[PBEsol] ZnSnN₂ (zinc tin nitride) (P3m1): average volume per atom = 13.4 Å³ per atom
[LDA] Sc₂InN₃ (P2₁/m): average volume per atom = 11.4 Å³ per atom
[AM05] ordered HfSn₀.₅Si₀.₂₅Ge₀.₂₅O₄ (Pmmm): average volume per atom = 11.4 Å³ per atom
[PBEsol] TiPdSi₂ (Pmc2₁): average volume per atom = 14.5 Å³ per atom
[SevenNet-0 (machine-learned potential)] Ca₄SbAsSe (P3m1): average volume per atom = 33.2 Å³ per atom
[PET-OMAD-S (machine-learned potential)] HfTa₂Nb₂C₅ (Cm): average volume per atom = 11.2 Å³ per atom
[vdW-DF-C09] ordered In₀.₅Ga₀.₂₅Al₀.₂₅Sb₀.₃₇₅As₀.₆₂₅ (Cm): average volume per atom = 28.3 Å³ per atom
[PBEsol] Li2Zn2SbP (P-4m2): average volume per atom = 18.0 Å³ per atom
[LDA] c-boron nitride: average volume per atom = 5.7 Å³ per atom; vs experiment: volume 5.91 Å³/atom (diffraction)
[PBE] Cs₂NaAgF₆ (I4/mmm): average volume per atom = 19.0 Å³ per atom
[PBE] beta-AlGaO₃ (C2/m): average volume per atom = 10.4 Å³ per atom
[SevenNet-l3i5 (machine-learned potential)] BaZnBO₃F (P6̄): average volume per atom = 14.2 Å³ per atom; vs experiment: volume 13.59 Å³/atom (diffraction)
[PET-MAD-S 1.6 (machine-learned potential)] SnSi₅ (Amm2): average volume per atom = 22.3 Å³ per atom
[LDA] YP (yttrium phosphide) (Fm3̄m): average volume per atom = 21.5 Å³ per atom; vs experiment: volume 22.69 Å³/atom (diffraction)
[PBE] Sr6GaBiO2 (P4/mmm): average volume per atom = 27.6 Å³ per atom
[PET-OMat-S+D3(BJ) (machine-learned potential)] Hf₃S₅Se (R3): average volume per atom = 22.1 Å³ per atom
[PBE+D3] orthorhombic tridymite (silica) (C222₁): average volume per atom = 14.6 Å³ per atom; vs experiment: volume 15.08 Å³/atom (diffraction)
[MACE-MPA-0 (machine-learned potential)] orthorhombic platinum silicide: average volume per atom = 15.2 Å³ per atom; vs experiment: volume 14.79 Å³/atom (diffraction)
[PBE] VN (P63/mmc): average volume per atom = 8.7 Å³ per atom; vs experiment: VN (Fm-3m): volume 8.77 Å³/atom (diffraction)
[PBEsol] Cu₂ZrPd (P4/mmm): average volume per atom = 14.7 Å³ per atom
[LDA] ordered In₀.₅Al₀.₅As₀.₅Sb₀.₅ (R3m): average volume per atom = 22.4 Å³ per atom
[LDA] In2Ga3AlSb6 (Pm): average volume per atom = 29.9 Å³ per atom
[EAM (force field)] γ-MoNi₃ (remark: doubtful: it relaxed to a cell whose proportions differ from the given one's by over 8%): average volume per atom = 12.0 Å³ per atom; vs experiment: volume 11.90 Å³/atom (diffraction)
[PBE+D3(BJ)] ordered Ta₀.₅Nb₀.₅WSe₃S (Pm): average volume per atom = 19.9 Å³ per atom
[PBEsol] NiMn (R-3m) (remark: doubtful): average volume per atom = 10.3 Å³ per atom; vs experiment: NiMn (P4/mmm): volume 11.89 Å³/atom (diffraction)
[PET-OMAD-S (machine-learned potential)] MgAlInTiN₄ (P3m1): average volume per atom = 12.0 Å³ per atom
[PBEsol] anti-CdCl2-type cesium oxide: average volume per atom = 33.8 Å³ per atom; vs experiment: volume 33.10 Å³/atom (diffraction)
[PET-OMat-S (machine-learned potential)] ordered PbS₀.₅Se₀.₅ (P4/nmm): average volume per atom = 28.6 Å³ per atom
[PBEsol] PbCa₂F₆ (P3̄m1): average volume per atom = 14.6 Å³ per atom
[PBE] Y4Sc2AlInN8 (Pm): average volume per atom = 12.9 Å³ per atom
[PBEsol] LiAl₅O₈ (Pmna): average volume per atom = 8.9 Å³ per atom
[MACE-MPA-0+D3(BJ) (machine-learned potential)] TiSiO₄ (titanium orthosilicate) (Cmmm): average volume per atom = 9.1 Å³ per atom